compound; symmetry; functional; bulk elastic modulus [GPa]; experiment
V5CrPd2; P-4m2; DFT (PBEsol); 202; -
ZrV3Ni8Ga4; Pm-3m; PET-OMat-S (machine-learned potential); 175; -
BaCu2Al; C2/m; r2SCAN meta-GGA; 55; -
Rb2NiBi2; Cmcm; PET-OMat-S+D3(BJ) (machine-learned potential); 15; -
Al2SiS; I-42d; HSE06 hybrid DFT; 71; -
HgZn3Se3Te; Pm; Stillinger-Weber (force field); 66; -
Sb2Se3 (diantimony triselenide); C2/m; PET-OMat-S+D3(BJ) (machine-learned potential); 41; Sb2Se3 (Pnma): bulk modulus 32.7 GPa (powder, pressure-volume equation of state)
MgLaCuP2; P3m1; MACE-MPA-0 (machine-learned potential); 75; -